DFT results

crystal, space group, case, observed, functional, result
Y3Si2N3O4, "I-4m2, No. 119", on the lattice of La3Si2N3O4, -, r²SCAN, calculated smallest direct gap 2.410 eV
SnCdNaRbCl6, "R3, No. 146", -, -, HSE06, calculated smallest direct gap 3.749 eV
Al3GaN4, "Amm2, No. 38", +1% uniaxial strain along [100], "Al0.75Ga0.25N (alloy, wurtzite, P63mc): band gap 5.25 eV (film, 300 K, deep-UV photoluminescence)", HSE06, calculated smallest direct gap 4.519 eV
AlCdCuSe3, "Cm, No. 8", on the lattice of CuCdAlS3, -, r²SCAN+D3(BJ)-ATM, calculated smallest direct gap 1.318 eV
ClF, P21/c, -, -, HSE06+D3, calculated smallest direct gap 4.402 eV
In2GaAl2As5, R3m, -, -, HISS, calculated smallest direct gap 1.420 eV; orientationally averaged effective hole mass (harmonic average) 0.196 m0
YScO3, Imma, -, -, r²SCAN, calculated smallest direct gap 4.198 eV
LaNa2KI6, "R3, No. 146", +1% biaxial strain in the (0001) plane, -, r²SCAN, calculated smallest direct gap 3.540 eV
tetragonal potassium azide, -, "-3% uniaxial strain along [100], other dimensions held", -, PBEsol, calculated smallest direct gap 4.156 eV
AgCsF2, "R-3m, No. 166", on the lattice of RbAgF2, -, DD-r²SCANH+SOC, calculated smallest direct gap 7.710 eV
AlIn3N3As, "Cm, No. 8", -, -, HSE06, calculated smallest direct gap 0.720 eV
Ga4ZnP4S, "R3m, No. 160", +1% biaxial strain in the (11-20) plane, -, HSE12, calculated smallest direct gap 2.640 eV
Ti2Hf2SSe7, "P3m1, No. 156", +2% biaxial strain in the (0001) plane, -, r²SCAN+D3(BJ), calculated smallest direct gap 0.299 eV
AgYOSe, "P4/nmm, No. 129", -, -, revPBE0, calculated smallest direct gap 2.825 eV
LuLa3O6, "P3m1, No. 156", +2.4% uniaxial strain along [0001], -, SCAN+rVV10, calculated smallest direct gap 4.345 eV
PtTiS3Se, "P3m1, No. 156", +1.6% biaxial strain in the (0001) plane, -, HSE06+D3(BJ), calculated smallest direct gap 0.568 eV
SrMg2O3, "P-3m1, No. 164", -, -, HSE12, calculated smallest direct gap 5.621 eV
3R-MoS2, R3m, +2.4% shear strain between [1-100] and [0001], -, RS-DDH, calculated smallest direct gap 2.213 eV
Ag2BaGeSSe3, "P1, No. 1", +2% uniaxial strain along [100], -, HSE06, "calculated smallest direct gap 1.415 eV; energy difference ΔE with respect to the unstrained lattice 1.319 meV per atom; σ (uniaxial, tension positive) 0.787 GPa"
Sr2LiNa3O4, "Cm, No. 8", -, -, RS-DDH, calculated smallest direct gap 5.670 eV
Ca2SnTe3, Immm, +2% uniaxial strain along [010], -, LDA, calculated smallest direct gap 1.236 eV
GaNbO4 (gallium niobate), "F-43m, No. 216", on the lattice of AlNbO4, -, r²SCAN, calculated smallest direct gap 5.713 eV
Rb2SiP2, "Ibam, No. 72", on the lattice of K2SiP2, -, PBEsol, calculated smallest direct gap 1.743 eV
Zn3STe2, C222, -, -, HSE06, calculated smallest direct gap 1.230 eV
SnSi2, I41/amd, -2.25% biaxial strain in the (001) plane, -, HSE06, calculated smallest direct gap 0.718 eV
SnAg2F6, "P-31m, No. 162", on the lattice of Na2SnF6, -, HSE06, calculated smallest direct gap 3.205 eV
β-molybdenum disilicide, "P6_222, No. 180", "+2.4% biaxial strain in the (10-10) plane, other dimensions held", -, B1WC, calculated smallest direct gap 1.278 eV
AlAgHg2Te4, "I-42m, No. 121", -, -, r²SCANh, calculated smallest direct gap 0.953 eV
AlScN2, "R3m, No. 160", "+3% biaxial strain in the (0001) plane, other dimensions held", -, PBEsol, calculated smallest direct gap 2.995 eV
ZnCdMg2Te4, "P-4m2, No. 115", +1% biaxial strain in the (110) plane, -, LDA+U, calculated smallest direct gap 1.412 eV
Zn3Cd2MgSe6, "Pmm2, No. 25", -, -, DD-RSH-CAM, calculated smallest direct gap 2.619 eV
RbCsHCl, "R3m, No. 160", +1.6% biaxial strain in the (0001) plane, -, PBEsol, calculated smallest direct gap 3.417 eV